Simulation summary

According to PBEsol+D3, a two-dimensional structure of rhombohedral SnZnSe₂ in R3m (1 monolayer) (remark: doubtful) has an electron affinity (EA) of 3.94 eV. At the WC level, the (10-10) surface of wurtzite ZnS in P63mc (10.0 Å film) shows an electron affinity (EA) of 3.94 eV. Experimentally, ZnS (phase not stated) has an electron affinity of 3.9 eV (300 K). According to DFT-r2SCAN, cubic BaSrTiSnO₆ in F4̄3m has an average volume per atom of 13.0 Å^3/atom. According to DFT-r2SCAN, a (001) film of MnTe2 (about 8 Å thick, with Cr for the outermost Mn) has a calculated energy gap of 0.00 eV. At the DFT-PBEsol level, hedenbergite (CaFeSi₂O₆) shows a largest local magnetic moment (spin contribution) of 3.588 Bohr magnetons. According to PBE+D3(BJ), a two-dimensional structure of rhombohedral TiSn₂Se₆ in R3̄ (layer count 2) has a vacuum work function of 5.90 eV. At the DFT-PBEsol level, zinc incorporated on the aluminum sublattice (ZnAl) in monoclinic Sc₄InAl₂GaN₈ in P2/m (1/4 substitution) shows a calculated max. energy gap near EF of 0.874 eV and a calculated E_gap (HOMO-LUMO) of 0.000 eV. At the r²SCAN+rVV10 level, a sheet of 3R-MoS2 in R3m (1 layer) shows an ionisation energy of 6.14 eV. Measurements on MoS2 (2H monolayer, P63/mmc) find an ionisation energy of 6.02 eV (monolayer, UPS). According to PBE+D3(BJ), tetragonal LaCu₂Ge₂ in I4/mmm has a density of states within about 0.4 eV of the Fermi energy of 0.260 states/eV per atom. According to DFT-PBEsol, a neutral vacant nitrogen site (VN) (site 5 of 6) in monoclinic InAl₅N₆ in Cm (supercell of 24 atoms) (remark: doubtful) has a total magnetic moment per cell of 0.312 Bohr magnetons and a largest local magnetic moment (spin contribution) of 0.027 Bohr magnetons. At the rev-vdW-DF2 level, In substituting for Mo in 2H-MoSe2 in P63/mmc (12.5% In) shows a calculated max. energy gap near EF of 0.422 eV and a calculated E_gap (HOMO-LUMO) of 0.000 eV. Experimentally, undoped MoSe2 (2H, P63/mmc) has a band gap of 1.1 eV (indirect, bulk). According to DFT-PBE, a neutral vacant oxygen site (VO) (site 1 of 3) in orthorhombic Ge₃SiO₈ in Immm (supercell of 36 atoms) has a mean outward relaxation of the nearest neighbours around the defect of -0.069 Å and a maximum displacement of a host atom from its unrelaxed position of 0.107 Å. At the DFT-PBE level, the (001) facet of low cristobalite (SiO₂) (d_slab = 7.1 Å) shows an average nearest-neighbor distance ⟨dNN⟩ of 1.588 Å, a slab thickness d between the centres of the outermost atoms of 6.270 Å and a minimum interatomic distance of 1.523 Å. At the DFT-r2SCAN level, a neutral vacant titanium site (VTi) (site 1 of 2) in monoclinic BaSrTi₂O₆ in Cm (pure-element reservoirs, 30-atom supercell) (remark: doubtful: it includes the strain energy of another functional's geometry) shows a defect formation energy of 16.05 eV. At the DFT-PBEsol level, the (112̄0) trigonal In₂GaAs₂Sb surface in P3m1 (d_slab = 6.5 Å) shows an average nearest-neighbor distance ⟨dNN⟩ of 2.579 Å, a slab thickness d between the centres of the outermost atoms of 5.251 Å and a minimum interatomic distance of 2.429 Å. According to rev-vdW-DF2, monoclinic GeSi₂N₄ in P2₁/m has a calculated max. energy gap near EF of 3.733 eV and a calculated E_gap (HOMO-LUMO) of 3.733 eV. According to DFT-PBEsol, the (111) surface of Ni in Fm-3m (8.0 Å film) has a calculated energy gap of 0.00 eV. When bulk Ni (Fm-3m) is measured, the band gap is 0 eV (a metal, no gap). At the HSE06+D4 level, the (010) orthorhombic Cd₂SiO₄ surface in Pbam (d_slab = 9.7 Å) shows an electron affinity (EA) of 4.11 eV. According to PET-OMat-S (machine-learned potential), RhMnS4 in P21/c has a B0 of 157 GPa. At the PBE+D3(BJ) level, indium incorporated on the tungsten sublattice (InW) (site 3 of 4) in monoclinic W₄S₅Se₃ in Pm (12.5% In-doped) shows a total magnetic moment per cell of 0.997 Bohr magnetons and a largest local magnetic moment (spin contribution) of 0.109 Bohr magnetons. According to MACE-MPA-0 (machine-learned potential), the (110) Nb surface (d_slab = 14.0 Å) has an E_surf of 2.05 J m-2. As measured, Nb (Im-3m) has a mean surface energy of 2.1 J/m² (high temperature, near melting point). According to rev-vdW-DF2, In substituting for Ge in orthorhombic GeS in Pnma (25% In) (remark: doubtful) has a cell parameter along the b axis of 3.746 Å, a c of 4.132 Å and a change in average atomic volume of 0.963 %. At the DFT-PBEsol level, indium incorporated on the silicon sublattice (InSi) (site 4 of 4) in monoclinic Ir₂PtPdSi₄ in Pm (6.25% In-doped) shows a density of states within about 0.4 eV of the Fermi energy of 0.179 states/eV per atom. According to LDA (VWN), a sheet of Janus PtSSe in P3m1 (3 layers) (remark: doubtful) has a density of states within about 0.2 eV of the Fermi energy of 0.166 states/eV per atom.